Calculated properties

| Crystal | Space group | System | Theory | Remark | Result | experimental value |
|---|---|---|---|---|---|---|
| pyrite-type PtSb2 | Pa-3 | Bi substituting for Sb, 6.25% Bi | r2SCAN meta-GGA | - | average DOS within approximately ±0.4 eV of the Fermi level 0.149 states/eV per atom | - |
| cubic AuCdLi$_{2}$ | #225 | silver replacing cadmium (Ag$_{\mathrm{Cd}}$), 1 in every 8 substituted | DFT (PBEsol) | - | average DOS within approximately ±0.4 eV of the Fermi level 0.285 states/eV per atom | - |
| tetragonal Ba$_{2}$NbO$_{6}$Ti | #123 | - | DFT (PBE) | - | average DOS within approximately ±0.4 eV of the Fermi level 0.215 states/eV per atom | - |
| tetragonal CuPt | #123 | - | DFT (PBEsol) | doubtful | average DOS within approximately ±0.4 eV of the Fermi level 0.832 states/eV per atom | - |
| AuIn2 | Fm-3m | - | optB88-vdW | doubtful | average DOS within approximately ±0.4 eV of the Fermi level 0.315 states/eV per atom | - |
| tetragonal CoNiPt | #129 | - | DFT (PBE) | - | average DOS within approximately ±0.4 eV of the Fermi level 1.224 states/eV per atom; spin polarization near E$_{F}$ -53.04 %; largest on-site spin moment 1.810 μ_B | - |
| trigonal Hf$_{3}$N$_{6}$Nb$_{2}$Ta | #156 | - | r2SCAN meta-GGA | - | average DOS within approximately ±0.4 eV of the Fermi level 0.288 states/eV per atom | - |
| trigonal Al$_{3}$Pt$_{2}$ | #164 | - | r2SCAN meta-GGA | - | average DOS within approximately ±0.4 eV of the Fermi level 0.175 states/eV per atom | - |
| cubic FeNiV$_{6}$ | #200 | - | WC | - | average DOS within approximately ±0.4 eV of the Fermi level 1.024 states/eV per atom | - |
| rhombohedral AlGaNP | #160 | neutral nitrogen on the phosphorus site (N$_{\mathrm{P}}$), 52-atom simulation cell | DFT (PBE) | - | average DOS within approximately ±0.4 eV of the Fermi level 0.147 states/eV per atom | - |
| trigonal Ge$_{2}$InScTe$_{5}$ | #156 | - | DFT (PBEsol) | - | average DOS within approximately ±0.4 eV of the Fermi level 0.254 states/eV per atom | - |
| fcc Co | - | - | r2SCAN meta-GGA | - | average DOS within approximately ±0.4 eV of the Fermi level 0.724 states/eV per atom; spin polarization near E$_{F}$ -66.37 %; largest on-site spin moment 1.882 μ_B | Co (cubic close-packed (fcc), nanocrystalline, Fm-3m): ordered moment = 1.8 μB (film, 21.6 nm, for Co, 300 K, SQUID magnetometry) |
| orthorhombic ordered Sn$_{0.5}$Ge$_{0.25}$Si$_{0.25}$ | #25 | - | DFT (PBEsol) | - | average DOS within approximately ±0.4 eV of the Fermi level 0.112 states/eV per atom; Voigt–Reuss–Hill shear modulus 31.84 GPa; Young's modulus (Voigt–Reuss–Hill average) 80.30 GPa | - |
| trigonal ordered Si$_{0.5}$Ge$_{0.25}$Sn$_{0.25}$ | #156 | neutral silicon on the tin site (Si$_{\mathrm{Sn}}$), 36-atom simulation cell | RPBE | - | average DOS within approximately ±0.4 eV of the Fermi level 0.072 states/eV per atom | - |
| cubic SbTi$_{3}$ | #223 | neutral interstitial hydrogen (H$_{\mathrm{i}}$), 32-atom simulation cell | r2SCAN meta-GGA | - | average DOS within approximately ±0.4 eV of the Fermi level 1.353 states/eV per atom | - |
| trigonal Al$_{2}$AsEuGa | #156 | - | DFT (PBEsol) | doubtful | average DOS within approximately ±0.4 eV of the Fermi level 0.767 states/eV per atom; spin polarization near E$_{F}$ 64.75 % | - |
| orthorhombic ordered W$_{0.5}$Mo$_{0.5}$Si$_{2}$ | #70 | - | WC | - | average DOS within approximately ±0.4 eV of the Fermi level 0.127 states/eV per atom | - |
| triclinic C$_{2}$CuN$_{2}$S$_{2}$ | #2 | - | r²SCAN+D3(BJ) | - | average DOS within approximately ±0.4 eV of the Fermi level 0.237 states/eV per atom | - |
| orthorhombic NbTe$_{4}$W | #31 | - | PBE+D3(BJ) | - | average DOS within approximately ±0.4 eV of the Fermi level 0.371 states/eV per atom | - |
| cubic CSi$_{7}$ | #215 | neutral interstitial copper (Cu$_{\mathrm{i}}$), 32-atom simulation cell | DFT (PBEsol) | doubtful | average DOS within approximately ±0.4 eV of the Fermi level 0.159 states/eV per atom | - |
| AlFe$_{2}$O$_{4}$ spinel | - | - | DFT (PBE) | - | average DOS within approximately ±0.4 eV of the Fermi level 0.391 states/eV per atom; spin polarization near E$_{F}$ -88.11 %; largest on-site spin moment 3.861 μ_B | - |
| cubic MgSe$_{4}$Sn$_{3}$ | #221 | - | DFT (PBE) | - | average DOS within approximately ±0.4 eV of the Fermi level 0.085 states/eV per atom; Voigt–Reuss–Hill shear modulus 28.21 GPa; Young's modulus (Voigt–Reuss–Hill average) 71.25 GPa; Γ-point frequency of the computational cell's topmost phonon branch 92.21 cm-1; Poisson's ratio (Voigt–Reuss–Hill average) 0.263; longitudinal acoustic velocity (polycrystalline average) 4.002 km/s | - |
| orthorhombic C$_{2}$Ti$_{3}$W | #46 | - | DFT (PBE) | - | average DOS within approximately ±0.4 eV of the Fermi level 0.698 states/eV per atom | - |
| ordered GeS$_{0.5}$Se$_{1.5}$ | - | ultrathin sheet | PBE+D3 | - | average DOS within approximately ±0.4 eV of the Fermi level 0.247 states/eV per atom | - |
| orthorhombic ordered Ta$_{0.75}$Nb$_{0.25}$C | #65 | - | DFT (PBEsol) | - | average DOS within approximately ±0.4 eV of the Fermi level 0.321 states/eV per atom | - |
| InSbTe$_{3}$ | - | lead replacing antimony (Pb$_{\mathrm{Sb}}$) in a sheet, 25% Pb doping | DFT (PBEsol) | doubtful | average DOS within approximately ±0.4 eV of the Fermi level 0.256 states/eV per atom | - |
| trigonal Al$_{10}$NbW | #149 | - | SCAN | doubtful | average DOS within approximately ±0.4 eV of the Fermi level 0.271 states/eV per atom | - |
| alpha-AuSe | - | phosphorus replacing selenium (P$_{\mathrm{Se}}$) (site 1 of 2), 1 in every 12 substituted | DFT-LDA | - | average DOS within approximately ±0.4 eV of the Fermi level 0.245 states/eV per atom | - |
| BaCaPd4As4 | I4/mmm | - | WC | - | average DOS within approximately ±0.4 eV of the Fermi level 0.447 states/eV per atom | - |
| monoclinic O$_{8}$TiV$_{3}$ | #10 | - | DFT (PBEsol) | - | average DOS within approximately ±0.4 eV of the Fermi level 0.456 states/eV per atom; spin polarization near E$_{F}$ 79.52 %; largest on-site spin moment 0.894 μ_B | - |
| S$_{2}$Ta | - | neutral sulfur vacancy (V$_{\mathrm{S}}$) in a sheet, 36-atom simulation cell | DFT (PBE) | - | average DOS within approximately ±0.4 eV of the Fermi level 0.317 states/eV per atom | - |
| β-Ge$_{2}$Mo | - | rhenium replacing molybdenum (Re$_{\mathrm{Mo}}$), 1 in every 9 substituted | DFT (PBEsol) | - | average DOS within approximately ±0.4 eV of the Fermi level 0.266 states/eV per atom | - |